- rhombohedral thallium indium sulfide TlInS3 (R3m, rhombohedral), +2% biaxial strain in the (0001) plane: vdW-DF V/N 26.3 Å3/atom
- Ti5C2N3 (I4/mmm), -1% biaxial strain in the (110) plane: PBE V/N 9.6 Å3/atom
- tetragonal lead tin zirconium oxide PbSnZr2O6 (P4/mmm, tetragonal): PBE V/N 14.6 Å3/atom
- monoclinic tantalum niobium oxide TaNbO5 (P2/m, monoclinic): SevenNet-l3i5 (machine-learned potential) V/N 18.4 Å3/atom
- trigonal VMo2S3Se3 (P3m1, trigonal): PBE+D3(BJ) V/N 18.1 Å3/atom
- zincblende iron mononitride (F-43m, cubic), +2.4% biaxial strain in the (001) plane: r2SCAN V/N 9.5 Å3/atom [expt.: unstrained FeN (F-43m): volume = 9.99 Å³/atom (diffraction)]
- SrCaZr2O6 (Imm2), at 15 GPa: LDA V/N 12.1 Å3/atom
- rhombohedral AlBNP (R3m, rhombohedral): PBE+D3(BJ) V/N 11.4 Å3/atom
- rhombohedral Al3BAs4 (R3m, rhombohedral): GFN1-xTB (tight binding) V/N 19.6 Å3/atom
- NiAg (R-3m): MACE-MPA-0 (machine-learned potential) V/N 14.5 Å3/atom
- monoclinic hafnium zirconium selenide HfZr3Se8 (C2/m, monoclinic): PET-OMat-S (machine-learned potential) V/N 26.4 Å3/atom
- tetragonal scandium yttrium aluminum nitride ScY2AlN4 (P-42m, tetragonal): LDA V/N 14.4 Å3/atom